DFT results

[PET-OMAD-S (machine-learned potential)] HfVN2 in P-6m2: K0 = 275 GPa
[GGA-PBEsol] YGaN2 in P3m1, trigonal: K0 = 129 GPa
[GGA-PBEsol] BBiO4 in I-4, tetragonal: K0 = 28 GPa
[GGA-PBEsol] Nb2GaC MAX phase in P63/mmc: K0 = 194 GPa
[optB88-vdW] L12 MnNi3 in Pm-3m: K0 = 195 GPa
[GFN1-xTB (tight binding)] ordered AlP0.5As0.5 in C2, monoclinic: K0 = 69 GPa
[MACE-MPA-0 (machine-learned potential)] Hg4SSeTe2 in R3m: K0 = 38 GPa
[SevenNet-0 (machine-learned potential)] Pd2Fe3 in I4/mmm, tetragonal: K0 = 249 GPa
[SevenNet-0 (machine-learned potential)] NbOSe in Cmmm, orthorhombic: K0 = 128 GPa
[PET-OMat-S (machine-learned potential)] Fe6CoNi in P4/mmm, tetragonal: K0 = 163 GPa
[PET-OMAD-S (machine-learned potential)] InGa2PAs2 in Imm2, orthorhombic: K0 = 63 GPa
[PBEsol+SOC] trigonal magnesium antimonide, in the Mg3Bi2 lattice: K0 = 32 GPa; vs experiment: unstrained Mg3Sb2 (trigonal CaAl2Si2-type, P-3m1): bulk modulus = 38 GPa (300 K, equation of state fit to powder XRD)
[GFN1-xTB (tight binding)] RuCo2NiSi8 in Cmmm (remark: doubtful: it relaxed to a cell whose proportions differ from the given one's by over 8%): K0 = 131 GPa
[PET-OMat-S (machine-learned potential)] Au3CuSn4 in P2/m, monoclinic: K0 = 71 GPa
[GGA-PBEsol] Th2Ag in I4/mcm, tetragonal: K0 = 82 GPa
[GGA-PBEsol] hexagonal barium iodide: K0 = 26 GPa
[PET-OMat-S (machine-learned potential)] Ga3AlAs3Bi in Pm, monoclinic: K0 = 51 GPa
[SevenNet-0 (machine-learned potential)] ordered TiTe0.25Se0.75 in P-6m2, hexagonal: K0 = 86 GPa
[MACE-MPA-0 (machine-learned potential)] Ba4PbSn5O15 in P4/mmm: K0 = 135 GPa
[PET-OMat-S (machine-learned potential)] Pd5CuSn6 in P-3m1: K0 = 92 GPa
[MACE-MPA-0 (machine-learned potential)] LaN in P63mc, on the lattice of AcN: K0 = 56 GPa; vs experiment: LaN (Fm-3m): bulk modulus = 135.5 GPa (powder, high-pressure XRD)
[r2SCAN+D3(BJ)] Hg3S2Se in Imm2, orthorhombic: K0 = 58 GPa
[SevenNet-0 (machine-learned potential)] TiSi3C4 in P3m1: K0 = 202 GPa
[PET-OMat-S+D3(BJ) (machine-learned potential)] ordered In0.5Ga0.5Se0.75Te0.25 in P3m1, trigonal: K0 = 28 GPa
[GGA-PBE] ordered Si0.5Sn0.5 in F-43m, cubic: K0 = 56 GPa
[PET-MAD-S 1.6 (machine-learned potential)] NbW2MoSi8 in P2/m, monoclinic: K0 = 187 GPa
[LDA] titanium aluminide (TiAl) in P4/mmm, tetragonal, in the MnAl lattice: K0 = 265 GPa; vs experiment: unstrained TiAl (γ, P4/mmm): bulk modulus = 110 GPa (298 K)
[r2SCAN+rVV10] YSc2N3 in P-3m1, trigonal: K0 = 198 GPa
[GGA-PBEsol] cesium fluoride (CsF) in P63/mmc, hexagonal: K0 = 20 GPa; vs experiment: CsF (Fm-3m): bulk modulus = 25 GPa (295 K, average of room-temperature measurements in Landolt-Börnstein)
[GGA-PBE] KTlBr2 in P-3m1, trigonal: K0 = 15 GPa
[GGA-PBE] ScCuOTe in Pmm2, orthorhombic: K0 = 73 GPa
[PET-OMat-S (machine-learned potential)] MnFePtCo9 in P3m1, trigonal: K0 = 148 GPa